First-principles data

Hf5O2N5 (C2/m) by DFT (LDA) → density 12.31 g/cm³, E_hull (compound itself excluded from the hull) 35 meV/atom, total DOS at the Fermi energy 0.10 per eV per atom
Ba₂Hf₇O₁₆ (R-3) by r2SCAN+rVV10 → formation energy -3.76 eV/atom
Ag₂Al₁₃ (P-3m1) by DFT (r2SCAN) → B0 96 GPa
PtSiZr (Pnma), (210) facet by DFT-PBEsol → surface energy per unit area 2.03 J m⁻²
D03-ordered triiron aluminide, (110) facet, slab: large by learned potential, on a structure that it relaxed and DFT didn't → MLIP adsorption energy of N (MLIP-relaxed structure, no DFT relaxation) -0.94 eV, MLIP adsorption energy of O (MLIP-relaxed structure, no DFT relaxation) -0.94 eV, nitrogen adsorption energy minus oxygen adsorption energy from a machine-learning force field (MLFF), on an MLFF-optimised structure not optimised by DFT 0.001 eV
NRhTi₃ (Cmcm) by DFT (r2SCAN) → γ (most stable face and termination) 2.12 J m⁻², work function Φ for the most stable facet and termination 4.16 eV
rutile-type manganese difluoride by DFT (r2SCAN) → total magnetic moment per atom 0.00 μ_B/atom
LiRh₃ (Imm2), (010) facet by learned potential, on a structure that it relaxed and DFT didn't → MLIP adsorption energy of H (MLIP-relaxed structure, no DFT relaxation) -0.893 eV
Br₄Rb₆S (R-3c) by r2SCAN+rVV10 → B0 12 GPa
Ag2HgSiSe4 (Pmn21), elements: metals by r2SCAN+rVV10 → lowest energy change on exchanging the positions of two dissimilar atoms 0.08 eV
BLaPt₂ (P6₂22), (10-11) facet by DFT (r2SCAN) → surface energy per unit area 1.39 J m⁻²
NGO (NdGaO₃) (Pnma) by DFT (r2SCAN) → shear modulus G 90 GPa, Young's modulus E 232 GPa [measured: shear modulus = 92.4 GPa (77 K, ultrasonic elastic constants)]
MoNiP (Pnma), (111) surface, no spin by DFT (r2SCAN) → surface energy per unit area 1.76 J m⁻²
As₃Fe₂Ti₄ (Amm2), ISPIN = 1 by DFT (r2SCAN) → density 6.88 g/cm³, atomization energy per atom 4.72 eV/atom, total DOS at the Fermi energy 0.86 per eV per atom
Sr2F5 (R-3m), (11-20) surface by r2SCAN+rVV10 (remark: may be polar) → surface energy per unit area 0.62 J m⁻²
Ti3SnO8 (P2/m) by hybrid DFT (HSE06) → formation energy -2.79 eV/atom